Computed values

With LDA, we obtain for LiCa2LaTi4O12 (I4/mmm) (remark: doubtful) a harmonic mean of the directional hole effective masses of 2.116 m0.
With PET-MAD-S 1.6 (machine-learned potential), we obtain for cubic perovskite cesium zinc trifluoride a modulus of rigidity (Hill average) of 35.45 GPa, an aggregate Young's modulus Y (VRH) of 92.03 GPa, an elastic constant C$_{11}$ of 107.0 GPa, an elastic constant C$_{12}$ of 60.35 GPa, an elastic constant C$_{44}$ of 46.91 GPa and a Voigt-Reuss-Hill Poisson ratio ν$_{VRH}$ of 0.298.
Calculations on Ge3Si3N8 (R3) with MACE-MPA-0 (machine-learned potential) yield a V/N of 10.7 A^3/atom.
With PBEsol, we obtain for TiNbN$_2$ (P4/mmm) a V/N of 10.0 A^3/atom.
With PBE, we obtain for LiAgGa$_2$Si$_2$ (P-3m1) (external pressure of 1.5 GPa) a density of 4.969 g/cm³, a longest center-to-vertex distance in the Ga coordination polyhedron of 2.745 Å and a (V − V$_0$)/V$_0$ of -3.304 %.
Calculations on lithium calcium germanate (I-42m) (under biaxial strain of -1.5% in the (001) plane) with PBE yield a V/N of 11.3 A^3/atom. Measurements on unstrained Li2CaGeO4 (I-42m) find a volume of 10.89 Å³/atom (diffraction).
Calculations on Fe2GeO (Cmmm) with PBEsol yield a density of 7.236 g/cm³, a mean NN distance of 2.114 Å, a lattice parameter a of 4.907 Å, a cell length b of 7.169 Å, a unit-cell parameter c of 2.613 Å and a ⟨d⟩ from the Fe site to its 2 NNs of 2.005 Å.
With PBEsol, we obtain for In$_2$AlAsSb$_2$ (P3m1) (+3% biaxial (0001) strain at constant perpendicular cell length) a calculated band-gap energy of 0.00 eV.